DFT results

Calculations on wurtzite magnesium telluride with PBEsol (remark: without LO-TO splitting) yield a top optical phonon of 262 cm-1. With PBE, we obtain for trigonal Zn2SeTe (P3m1, No. 156) (remark: without LO-TO splitting) a top optical phonon of 200 cm-1. With r²SCAN, we obtain for rutile-type ZrO2 (P42/mnm) (remark: without LO-TO splitting) a top optical phonon of 778 cm-1. Experiment gives ZrO2 (monoclinic, P21/c) a highest zone-centre phonon of 757 cm⁻¹ (highest Raman-active mode, Raman spectroscopy). With PBEsol, we obtain for cuprite cuprous oxide (under uniaxial strain of -1.5% in the [111] direction) (remark: without LO-TO splitting) a top optical phonon of 656 cm-1. In experiments on unstrained Cu2O (cuprite, Pn-3m), the highest zone-centre phonon is 605 cm⁻¹ (single crystal, infrared reflectance with Kramers-Kronig transformation). Calculations on cubic perovskite potassium magnesium fluoride (biaxially strained by -0.5% in the (110) plane) with PBE (remark: without LO-TO splitting) yield a top optical phonon of 445 cm-1. In experiments on unstrained KMgF3 (Pm-3m), the highest zone-centre phonon is 456.7 cm⁻¹ (single crystal, infrared reflectivity at room temperature). Calculations on orthorhombic nickel monosilicide (Pnma, No. 62) with PET-OMat-S (machine-learned potential) (remark: without LO-TO splitting) yield a top optical phonon of 410 cm-1. In experiments on NiSi (Pnma), the highest zone-centre phonon is 398 cm⁻¹ (film, Raman scattering at room temperature). Calculations on trigonal MgZnBiI (P3m1, No. 156) with LDA (remark: without LO-TO splitting) yield a top optical phonon of 292 cm-1. With PBEsol, we obtain for CuPt-ordered Ga2AsSb (R3m) (on the lattice of Al2AsSb) (remark: without LO-TO splitting) a top optical phonon of 244 cm-1. With MEAM (force field), we obtain for ω-titanium (+3% (10-10) biaxial strain, out-of-plane dimension fixed) (remark: without LO-TO splitting) a top optical phonon of 195 cm-1. Calculations on hexagonal TiMn6Al3As3 (P-6m2, No. 187) with PET-OMat-S (machine-learned potential) (remark: without LO-TO splitting) yield a top optical phonon of 430 cm-1. Calculations on tetragonal yttrium tantalate (P4/nbm, No. 125) with PBEsol (remark: without LO-TO splitting) yield a top optical phonon of 789 cm-1. As measured, YTaO4 (M fergusonite (monoclinic)) has a highest zone-centre phonon of 825 cm⁻¹ (Raman-active modes only, Raman spectroscopy). Calculations on monoclinic SnPtS4 (P2/m, No. 10) (biaxially strained by -0.5% in the (100) plane) with PBE+D3(BJ) (remark: without LO-TO splitting) yield a top optical phonon of 334 cm-1. With PBE, we obtain for rhombohedral K4BeP2 (R-3m, No. 166) (remark: without LO-TO splitting) a top optical phonon of 844 cm-1. With MACE-MPA-0 (machine-learned potential), we obtain for smithsonite (zinc carbonate) (R-3c, No. 167) (P = 5 GPa) (remark: without LO-TO splitting) a top optical phonon of 1394 cm-1. In experiments on ZnCO3 (R-3c) at ambient pressure, the highest zone-centre phonon is 1408 cm⁻¹ (powder, Raman). Calculations on monoclinic K2PbGeO4 (C2, No. 5) with PBEsol (remark: without LO-TO splitting) yield a top optical phonon of 694 cm-1. Calculations on rock-salt tin arsenide (Fm-3m, No. 225) with r²SCAN (remark: without LO-TO splitting) yield a top optical phonon of 82 cm-1. With PBE, we obtain for tetragonal YSc2InN4 (I4/mmm, No. 139) (under uniaxial strain of -3% in the [110] direction) (remark: without LO-TO splitting) a top optical phonon of 524 cm-1. Calculations on B2 AuLu with r2SCAN+rVV10 (remark: without LO-TO splitting) yield a top optical phonon of 90 cm-1. Calculations on rhombohedral YGaAl2O6 (R3, No. 146) with SevenNet-0 (machine-learned potential) (remark: without LO-TO splitting) yield a top optical phonon of 689 cm-1. With PET-OMat-S (machine-learned potential), we obtain for BaS (P63/mmc) (remark: without LO-TO splitting) a top optical phonon of 227 cm-1. Measurements on BaS (Fm-3m) find a highest zone-centre phonon of 150 cm⁻¹ (infrared reflection TO mode). With PET-OMat-S (machine-learned potential), we obtain for monoclinic Ge3Si5 (Cm, No. 8) (under uniaxial strain of +0.75% in the [100] direction) (remark: without LO-TO splitting) a top optical phonon of 477 cm-1. Calculations on a 2D form of InGaSSe with PBE (remark: without LO-TO splitting) yield a top optical phonon of 303 cm-1. With PBE, we obtain for CsCl (Pm-3m) (remark: without LO-TO splitting) a top optical phonon of 75 cm-1. In experiments on CsCl (Pm-3m), the highest zone-centre phonon is 101 cm⁻¹ (film, far-infrared transmission). Calculations on a 2D form of hafnium ditelluride (in-plane strain: +1%, biaxial) with PBE (remark: without LO-TO splitting) yield a top optical phonon of 173 cm-1.